DFT results

1. SrAlPO [P6_3mc, No. 186]: G0W0 from r2SCAN (with r2SCAN's spin-orbit coupling added) calculated direct QP gap (G₀W₀+SOC) 4.46 eV, lowest direct bandgap relative to the fundamental bandgap (one-shot GW with spin-orbit interaction) 0.73 eV
2. NbSe2Br2 [C2/m]: vdW-DF-cx volume 25.2 Å³ per atom; vs expt.: volume 25.58 Å³/atom (293 K, diffraction)
3. NaTl2YCl6 [R-3, No. 148]: G0W0 with spin-orbit coupling calculated band gap Eg 6.43 eV
4. Cs2I3 [P4/mmm]: HSE06 calculated smallest direct band-gap energy Eg,dir 2.56 eV
5. TiTaMoO6 [P-31m, No. 162]: r2SCAN+U volume 11.2 Å³ per atom
6. AsClF4 [Pmmn]: rev-vdW-DF2 heat of formation -1.78 eV atom⁻¹
7. La2IrO6 [P2_1/c, No. 14]: a learned potential, on a structure that the potential relaxed and DFT didn't volume after relaxation with a machine-learning interatomic potential instead of DFT 14.31 Å³ per atom, ΔEf with both energy and relaxation from an ML potential instead of DFT -2.446 eV atom⁻¹, ML-potential decomposition energy (negative if stable, structure relaxed by the potential and not by DFT) 19 meV per atom
8. Na2MoTcO6 [P-1, No. 2]: r2SCAN total magnetic moment per atom 0.00 μB per atom